DFT results

Al2PAs (P3m1), on the lattice of Ga2PAs by HSE06 → calculated E$_{g}$ 2.3 eV
Pd2BiSb (P-6m2) by vdW-DF-cx → atomic volume 21 Å³ per atom
ZrTiO$_{4}$ (I$\bar{4}$m2) by LDA → hole eff. mass (directional harmonic avg.) 2.543 m_0
3R-MoS2 (R3m) by optB88-vdW (remark: without LO-TO splitting) → highest phonon wavenumber at q = 0 (without LO–TO splitting) 450 cm^-1 [expt.: MoS2 (P63/mmc): highest zone-centre phonon 470 cm⁻¹ (300 K, infrared reflectivity)]